Calculated properties

At the PBEsol level, Li2Se in Pn-3m shows a D_calc of 1.879 g/cm^3. As measured, Li2Se (Fm-3m) has a density of 2.91 g/cm³.
According to PBEsol, auricupride (Cu3Au) has a mean atomic volume of 13.0 Å³/atom. In the lab, it shows a volume of 13.08 Å³/atom (diffraction).
According to rev-vdW-DF2, Pt2TaTe6 in C2/m (using the Zr2TaTe6 cell parameters) has a DOS near E_F (about ±0.2 eV) of 0.674 states/eV per atom.
According to r2SCAN, Pb3CdSe2Te2 in R-3m (+0.75% equibiaxial strain in (11-20)) has a mean atomic volume of 30.5 Å³/atom.
At the r²SCAN+D3(BJ) level, HfZr2PtSe8 in P2/m shows a unit-cell parameter a of 6.139 Å, a b-axis length of 3.764 Å, a cell parameter along the c axis of 12.55 Å, a D_calc of 6.804 g/cm^3, an average nearest-neighbor distance of 2.616 Å and a lattice parameter β (conventional cell) of 91.00 deg.
According to PBEsol, Zr4CuNi in I422 has a ΔE_f of -0.24 eV per atom.
At the PBEsol level, HgTe in P6_3/mmc shows a reflectance at 589 nm of 41.12 %, an index of refraction n for 589 nm light of 3.772, an index of refraction n for 193 nm light of 1.184 and a 193 nm extinction coefficient of 1.571. In the lab, HgTe (F-43m) shows a refractive index of 3.7.
According to HSE06, In2Ga2AlSb5 in C222_1 has a calculated bandgap of 0.75 eV.